Simulation summary

Q: What does DFT (PBEsol) give for MgAs2 (space group I4122) (at 1 GPa)?
A: The average volume per atom is 23.1 Å3/atom.

Task: estimate the r2SCAN+rVV10+SOC result for CaMgTl2Cl6 (space group R-3).
Answer: average volume per atom 26.3 Å3/atom

Q: What does TM give for Cs2TeCl4I2 (space group I4/mmm) (at 4.5 GPa)?
A: The average volume per atom is 29.9 Å3/atom.

Q: What does DFT (PBEsol) give for RbKS (space group P42/mmc)?
A: The average volume per atom is 35.5 Å3/atom.

Task: estimate the DFT (r2SCAN) result for SrCu2O2 (space group I41/amd).
Answer: average volume per atom 14.7 Å3/atom

Task: estimate the optB86b-vdW result for Ti3Ta3Al2C4 (space group P-3m1).
Answer: average volume per atom 13.0 Å3/atom

Task: estimate the DFT (PBEsol) result for CdHgZn4S2Te4 (space group C222).
Answer: average volume per atom 26.7 Å3/atom

Q: What does PET-OMAD-S+D3(BJ) (machine-learned potential) give for tetragonal CHN (at 6 GPa)?
A: The average volume per atom is 9.0 Å3/atom.

Q: What does HSE06+D3(BJ) give for Bi3SbSe2Te4 (space group R3m) (under uniaxial strain of +0.75% in the [1-100] direction)?
A: The average volume per atom is 30.1 Å3/atom.

Task: estimate the DFT (PBEsol) result for TiAuAl2 (space group P4/mmm).
Answer: average volume per atom 15.5 Å3/atom

Task: estimate the DFT (r2SCAN) result for PtAg5 (space group P-6m2).
Answer: average volume per atom 16.8 Å3/atom

Task: estimate the PET-OMat-S (machine-learned potential) result for InAl2P3 (space group I-4m2) ((001) in-plane biaxial strain of +2%).
Answer: average volume per atom 23.0 Å3/atom

Task: estimate the HSEsol result for W2Mo2Si7Ge (space group I4mm).
Answer: average volume per atom 13.3 Å3/atom

As measured, RhY (Pm-3m) has a volume of 19.77 Å³/atom (diffraction).
Q: What does SCAN give for B2 RhY (space group Pm-3m)?
A: The average volume per atom is 19.8 Å3/atom.

Measurements on unstrained PtS2 (P-3m1) find a volume of 18.26 Å³/atom (diffraction).
Task: estimate the r2SCAN+D3(BJ) result for 1T-PtS2 (space group P-3m1) ((10-10) in-plane biaxial strain of -1.5%).
Answer: average volume per atom 18.1 Å3/atom

Experiment gives FeNbO4 (P2/c) a volume of 10.82 Å³/atom (diffraction).
Q: What does DFT (r2SCAN) give for FeNbO4 (space group Cmmm) (remark: not the ground state)?
A: The average volume per atom is 11.1 Å3/atom.